| Compound | Space group | Theory | Remark | Magnetic moment [μB per atom] | experiment |
|---|---|---|---|---|---|
| PdScAs | F-43m | r²SCAN+rVV10 | - | 0.00 | - |
| Lu$_2$CSb | P6$_3$/mmc | r2SCAN | - | 0.00 | - |
| Ni$_{13}$Ca$_3$B$_2$ | P6/mmm | PBE | - | 0.17 | - |
| CuAc$_2$TlSe$_4$ | Cmcm | r²SCAN+rVV10 | - | 0.00 | - |
| LaNi3Rh2 | P6/mmm | r2SCAN | - | 0.49 | - |
| cubic perovskite SrCsCl$_3$ | - | PBE | - | 0.00 | - |
| Mn$_3$LiNaAs$_3$ | R3m | r2SCAN | the magnetic order is undecided | 0.00 | - |
| CsBaLa3Sb2TeSeS | R3m | HSE06 | - | 0.00 | - |
| zircon-type LuPO4 | I41/amd | r²SCAN+D3 | - | 0.00 | - |
| MnReSm$_2$B$_4$ | P2$_1$/m | r2SCAN | 4f moments left out | 0.00 | - |
| BiInO3 | Pna21 | HSE06+D3 | - | 0.00 | - |
| cubic perovskite YbCsF$_3$ | - | r2SCAN | - | 0.00 | - |
| SrFeCuAs2 | I-4m2 | r2SCAN | - | 0.00 | - |
| PdRh$_3$Mn$_3$Hf | R3m | r2SCAN | - | 1.76 | - |
| AlMnMgH$_6$ | F-43m | r2SCAN | - | 0.00 | - |
| CrTeCl | P3m1 | r²SCAN+rVV10 | - | 1.00 | - |
| Sn$_4$AuFr$_3$ | Pmmn | r2SCAN | - | 0.00 | - |
| Pd$_3$S$_4$Cl$_2$ | C2/m | rev-vdW-DF2 | - | 0.00 | - |
| Sr2OI2 | Ibam | r²SCAN+rVV10 | - | 0.00 | - |
| HfTiNb2Ge | I-4m2 | r2SCAN | - | 0.00 | - |
| Cs$_4$MoO$_6$ | C2 | r²SCAN+rVV10 | - | 0.00 | - |
| CrSiTe$_3$ | R-3 | r²SCAN+rVV10 | - | 0.60 | saturation moment per atom = 0.572 μB (single crystal, 2 K, SQUID magnetometry) |
| RhSeI | P3m1 | rev-vdW-DF2 | - | 0.00 | - |
| gamma′-AlPt$_3$ | - | r2SCAN | - | 0.00 | - |
| GaAsO$_3$ | R-3 | r²SCAN+rVV10 | - | 0.00 | - |
| AlRhTh | P-62m | r2SCAN | - | 0.00 | - |
| VTaF$_7$ | Cmcm | r²SCAN+U | - | 0.00 | - |
| L10 HgPt | - | r2SCAN | - | 0.00 | - |
| Li$_5$KP$_2$ | R-3m | r2SCAN | - | 0.00 | - |
| TlTeBrF$_6$ | R3m | r²SCAN+rVV10 | - | 0.00 | - |
| TlHg$_2$Gd | Fm-3m | r2SCAN | - | 0.00 | - |
| monoclinic Cu$_2$GeS$_3$ | Cc | PBE | - | 0.00 | - |